First-principles data

Pd4Se (space group P-421c) (-1% biaxial strain in the (001) plane) was studied in SCAN+rVV10, where its volume equals 15.3 Å3/atom.
Within BLYP, TaW (space group Cmmm) is found to have a volume of 17.6 Å3/atom.
Within DFT-r2SCAN, Rb2TeO2F4 (space group I4/m) (-0.8% uniaxial strain along [001]) is found to have a volume of 19.0 Å3/atom.
alpha-PbO2-type GeO2 (space group Pbcn) was studied in r²SCAN+D3(BJ), where its volume equals 9.1 Å3/atom. Experiment gives GeO2 (P42/mnm) a volume of 9.20 Å³/atom (diffraction).
Within DFT-r2SCAN, Mg2GaPN4 (space group Pmn21) (+1.6% biaxial strain in the (001) plane) is found to have a volume of 11.2 Å3/atom.
Within MS2, KGeP (space group P3m1) is found to have a volume of 25.1 Å3/atom.
Within DFT-r2SCAN, LaNi2Ga5 (space group Immm) is found to have a volume of 16.8 Å3/atom.
Si2GeSSe5 (space group P3m1) was studied in r²SCAN+rVV10, where its volume equals 21.6 Å3/atom.
NbAuPd (space group Cmme) was studied in SevenNet-0 (machine-learned potential), where its volume equals 17.3 Å3/atom.
Zn4SeS2Te (space group I-4) (+2% biaxial strain in the (100) plane) was studied in DFT-r2SCAN, where its volume equals 22.7 Å3/atom.
Within SevenNet-l3i5 (machine-learned potential), Sr2Cu (space group I4/mmm) is found to have a volume of 35.4 Å3/atom.
Within DFT-HSE06, AgZn2InSe4 (space group I-42m) (-1.5% biaxial strain in the (001) plane) is found to have a volume of 25.3 Å3/atom.
B4N2AsP (space group Pm) (at 3 GPa) was studied in AM05, where its volume equals 8.8 Å3/atom.
Within DFT (LDA), MgScAuPt (space group P4mm) is found to have a volume of 16.8 Å3/atom.
Within DFT (LDA), Zr2Ti2BiSb (space group I4mm) is found to have a volume of 19.9 Å3/atom.
Within DFT-r2SCAN, RuPt2 (space group P-3m1) is found to have a volume of 14.7 Å3/atom.